{"compound": "CoNi3Si2", "space_group": "P21/m", "method": "r²SCAN", "energy of formation [eV/atom]": -0.47}
{"compound": "rhombohedral Bi2CrMoO6", "space_group": "R3, No. 146", "method": "r²SCAN", "volume [Å³/atom]": 12.6}
{"compound": "hexagonal Co3Rh", "space_group": "P6_3/mmc, No. 194", "method": "r²SCAN", "net moment [μB/atom]": 1.61}
{"compound": "tetragonal Ba2MnTaO6", "space_group": "P4_2/mmc, No. 131", "method": "r²SCAN", "density [g/cm³]": 7.54, "energy above competing phases [meV/atom]": 19, "cohesive energy [eV/atom]": 6.24, "states at Fermi level [per eV per atom]": 0.08}
{"compound": "tetragonal La4NiSb5", "space_group": "P4mm, No. 99", "method": "r2SCAN+rVV10", "density [g/cm³]": 6.70, "energy above competing phases [meV/atom]": 96, "cohesive energy [eV/atom]": 4.75, "states at Fermi level [per eV per atom]": 0.55}
{"compound": "orthorhombic Nb4Ge3", "space_group": "Pbam, No. 55", "method": "r²SCAN", "calculated band gap [eV]": 0.00}
{"compound": "triclinic Al2MoSe4", "space_group": "P-1, No. 2", "method": "r2SCAN+rVV10", "net moment [μB/atom]": 0.00}
{"compound": "tetragonal Zr2TiMo4CrN3", "space_group": "P4/mmm, No. 123", "method": "GGA-PBEsol", "net moment [μB/atom]": 0.00}
{"compound": "TeS2", "space_group": "C2", "method": "r2SCAN+D4", "calculated band gap [eV]": 1.40}
{"compound": "tetragonal MnSi2 (manganese disilicide)", "space_group": "I4/mmm, No. 139", "method": "r²SCAN", "largest atomic moment [μB]": 1.43, "magnetisation [T]": 0.00, "size of the spin polarisation at Fermi level [%]": 0.00, "lead of parallel spins over the best other order [meV per magnetic atom]": -19.3}
{"compound": "tetragonal RuSiO4", "space_group": "I4_1md, No. 109", "method": "r²SCAN", "largest altermagnetic splitting [eV]": 0.53, "mean altermagnetic splitting [eV]": 0.112, "lead of the best altermagnetic order over the best other [meV per magnetic atom]": 28.1}
{"compound": "hexagonal AlF3 (aluminium fluoride)", "space_group": "P6_322, No. 182", "method": "r2SCAN, harmonic", "lowest optical phonon at Γ (negative if imaginary) by r2SCAN [cm⁻¹]": 210, "highest phonon at Γ without the LO shift by r2SCAN [cm⁻¹]": 643, "lowest phonon among the waves that double the cell (negative if imaginary) by r2SCAN [cm⁻¹]": 115, "most imaginary phonon (negative, or 0 if there is none) by r2SCAN [cm⁻¹]": 0, "top of the phonon spectrum by r2SCAN [cm⁻¹]": 786, "mean phonon frequency by r2SCAN [cm⁻¹]": 395}
{"compound": "monoclinic VMoSiO5", "space_group": "C2/c, No. 15", "method": "r2SCAN+U", "energy above competing phases [meV/atom]": -11}
{"compound": "tetragonal K4Re2OCl10", "space_group": "I4/mmm, No. 139", "method": "r2SCAN+rVV10", "volume [Å³/atom]": 25.0}
{"compound": "hexagonal RbNbO3 (rubidium niobate)", "space_group": "P6_3/mmc, No. 194", "measured": "RbNbO3 (P-1): volume 17.27 Å³/atom (diffraction)", "method": "r²SCAN", "volume [Å³/atom]": 14.9}
{"compound": "orthorhombic Pd2AuGaO5", "space_group": "Pmmm, No. 47", "method": "r²SCAN", "volume [Å³/atom]": 12.3}